SrCaB$_{4}$C$_{4}$ (#97) was studied in HSE06, where its volume equals 11 A^3/atom. Within r2SCAN, Zn$_{3}$Se$_{2}$S (#119) is found to have a volume of 21 A^3/atom. Within PET-OMat-S (machine-learned potential), Cs3RbPt2Bi4 (Amm2) is found to have a volume of 43 A^3/atom. Within r2SCAN, CdTe (cadmium telluride) (#62) is found to have a volume of 35 A^3/atom. Experiment gives CdTe (F-43m) a volume of 34.01 Å³/atom (diffraction). Rb$_{8}$Pt$_{2}$As$_{3}$P (#8) was studied in MACE-MPA-0 (machine-learned potential), where its volume equals 41 A^3/atom. Nb3N (Pnma) was studied in r2SCAN, where its volume equals 15 A^3/atom. MgSnO$_{3}$ (magnesium metastannate) (#63) was studied in PBEsol, where its volume equals 11 A^3/atom. Within r2SCAN, InAl$_{3}$As$_{2}$Sb$_{2}$ (#156) is found to have a volume of 27 A^3/atom. Within MACE-MPA-0 (machine-learned potential), Si2C3 (Cm) is found to have a volume of 10 A^3/atom. MgAu2Sn (Fm-3m) was studied in PBEsol, where its volume equals 19 A^3/atom. Na2ThP2 (P-3m1) was studied in HSE06, where its volume equals 24 A^3/atom. spinel tin nitride (#227) was studied in PET-OMAD-S+D3(BJ) (machine-learned potential), where its volume equals 13 A^3/atom. Within r2SCAN, La$_{3}$Si$_{2}$C$_{2}$ (#139) is found to have a volume of 22 A^3/atom. Au$_{3}$Al$_{3}$Se$_{5}$S (#8) was studied in HISS, where its volume equals 22 A^3/atom. Within HSE06, Ba$_{5}$SrS$_{6}$ (#12) is found to have a volume of 32 A^3/atom. Within PET-MAD-S 1.6 (machine-learned potential), RbLiZnS$_{2}$ (#22) is found to have a volume of 22 A^3/atom. Zr$_{4}$GaSi (#97) was studied in HSE06, where its volume equals 20 A^3/atom. Within PET-MAD-S 1.6 (machine-learned potential), ordered YSe$_{0.25}$S$_{0.75}$ (#65) is found to have a volume of 22 A^3/atom. Within r2SCAN, La2Al2Se (R-3m) is found to have a volume of 27 A^3/atom. Within PET-OMat-S (machine-learned potential), Nb$_{4}$HgAlC$_{2}$ (#38) is found to have a volume of 15 A^3/atom. Within r2SCAN, Ba$_{2}$Au$_{6}$Ge$_{3}$ (#189) is found to have a volume of 23 A^3/atom. Within LDA, ScIn$_{2}$N$_{3}$ (#71) is found to have a volume of 12 A^3/atom. La$_{8}$Bi$_{2}$SbAs$_{3}$Te$_{2}$ (#2) was studied in PET-OMat-S (machine-learned potential), where its volume equals 33 A^3/atom. Within rev-vdW-DF2, Pd$_{5}$SnTeSe (#65) is found to have a volume of 19 A^3/atom.